DFT results

BiCu (space group P63/mmc), (11-20) surface, 4.4 Å film | GGA-PBE | DOS within ~0.2 eV of E_F 0.327 states/eV per atom
BN (space group F-43m), (110) surface, 11.5 Å film | MACE-MPA-0 (machine-learned potential) | surface energy σ 2.87 J m-2
BP (space group #194) | PET-OMat-S (machine-learned potential) (remark: doubtful: it includes the strain energy of another functional's geometry) | ΔH_f -0.02 eV atom⁻¹; vs observed: BP (F-43m): formation enthalpy = -115 kJ/mol (give or take 0.024, from β-rhombohedral boron and white phosphorus, at 298 K, by fluorine combustion calorimetry)
BiSb₃Se₃Te₃, neutral Se vacancy (V_Se) (next to 2 Bi and 4 Sb) in a sheet, supercell size: 20 atoms | HSE | calculated largest energy gap near the Fermi level 0.526 eV | calculated gap between the highest occupied and lowest unoccupied levels 0.526 eV
AgFe₃ (space group #221), neutral Fe vacancy (V_Fe), supercell size: 32 atoms | GGA-PBEsol | DOS within ~0.4 eV of E_F 0.986 states/eV per atom | DOS spin polarization near E_F -52.48 % | max. atomic spin moment m_s 2.670 μ_B
NbS₄Ti (space group #2) | rev-vdW-DF2 | atomic volume 19.0 Å^3/atom
CuRbTe (space group #129), (100) surface plane, film thickness 9.4 Å | HSEsol | IP 3.55 eV
AlAsBiGa (space group #160), (11-20) surface plane, film thickness 8.6 Å | PBE+D3(BJ) | calculated minimum direct band gap 0.693 eV